{"formula": "Ti2PtPd", "sg": "Cmmm", "xc": "PBEsol", "E_form [eV/atom]": -0.76}
{"formula": "Y2ZrAg3", "sg": "P-3m1", "xc": "N12", "computed band gap [eV]": 0.00}
{"formula": "Ca4NPTe", "sg": "Cmcm", "xc": "HSE06", "computed minimum vertical band gap [eV]": 1.867}
{"formula": "La3BiO3", "sg": "C2/m", "xc": "MACE-MPA-0 (machine-learned potential)", "bulk modulus [GPa]": 74}
{"formula": "GeBi2Te4", "sg": "R3m", "xc": "rVV10", "E_form [eV/atom]": -0.17, "experiment": "GeBi2Te4 (R-3m): formation enthalpy -114 kJ/mol"}
{"formula": "Cu2HgSiS4", "sg": "Pc", "xc": "PBEsol", "electron effective mass m* [m_0]": 0.14}
{"formula": "CdMgSe2", "sg": "Pmc21", "xc": "HSE06", "computed band gap [eV]": 2.52}
{"formula": "Al5As2Sb3", "sg": "R3m", "xc": "MACE-MPA-0 (machine-learned potential)", "remark": "without LO-TO splitting", "highest-frequency Γ mode without LO–TO splitting [1/cm]": 327}
{"formula": "NaLiH4O2BrI", "sg": "Pm", "case": "at p = 4 GPa", "xc": "DD-r2SCANH", "computed minimum vertical band gap [eV]": 6.850}
{"formula": "Zr2SnS5Te", "sg": "P1", "xc": "rVV10", "E_form [eV/atom]": -1.13}
{"formula": "fluorite-type Al2Cu", "sg": "Fm-3m", "xc": "r²SCAN", "cell volume per atom [A^3/atom]": 15.7, "experiment": "Al2Cu (I4/mcm): volume 14.96 Å³/atom (diffraction)"}
{"formula": "Ta5Zr", "sg": "Cmmm", "xc": "HSE06", "cell volume per atom [A^3/atom]": 18.8}
{"formula": "PbLa2TiO6", "sg": "P21/c", "xc": "r²SCAN", "directional harmonic mean hole mass ⟨1/m_h*⟩⁻¹ [m_0]": 0.853}
{"formula": "MgZn3Se2Te2", "sg": "P3m1", "case": "(0001) plane strained biaxially by -3.6%", "xc": "LDA", "computed minimum vertical band gap [eV]": 0.404}
{"formula": "Ta2PtTi3", "sg": "R-3m", "xc": "HISS", "cell volume per atom [A^3/atom]": 16.8}
{"formula": "Zn5S4Se", "sg": "I-4", "xc": "r²SCAN", "cell volume per atom [A^3/atom]": 20.2}
{"formula": "MgGaPd2", "sg": "Fm-3m", "xc": "r²SCAN", "near-Fermi-level density of states (DOS, window half-width ≈ 0.2 eV) [states/eV per atom]": 0.372, "mean carrier speed at the Fermi energy [10⁵ m/s]": 9.216, "direction-averaged ω_p [eV]": 7.817, "ρ_0λ averaged over transport directions [10⁻¹⁶ Ω m²]": 7.951}
{"formula": "orthorhombic WP", "xc": "PBEsol", "EPC constant λ": 0.430, "electron mean free path at 300 K [nm]": 4.933, "experiment": "electron–phonon coupling constant 0.453 (single crystal, by McMillan's formula, McMillan formula)"}
{"formula": "Co2AlSi2", "sg": "P-3m1", "case": "(10-10) in-plane biaxial strain of +1.5%, no out-of-plane cell relaxation", "xc": "HSE12s", "computed band gap [eV]": 0.00}
{"formula": "MgCd3S3Se", "sg": "P3m1", "xc": "PBEsol", "lowest zone-center optical phonon frequency (negative if imaginary) [1/cm]": 32.99}
{"formula": "Ba2Sr2ZnCd", "sg": "Amm2", "xc": "r²SCAN", "average distance from Sr to its 9 nearest neighbors [Å]": 3.812}
{"formula": "Ga2AlPN2", "sg": "Imm2", "xc": "PBEsol", "E_form [eV/atom]": -0.49}
{"formula": "Hg4SeTe3", "sg": "R-3m", "xc": "OFR2", "remark": "doubtful: it includes the strain energy of another functional's geometry", "E_form [eV/atom]": -0.07}
{"formula": "Fr2CsCuF6", "sg": "Fm-3m", "xc": "PBEsol", "bulk modulus [GPa]": 35}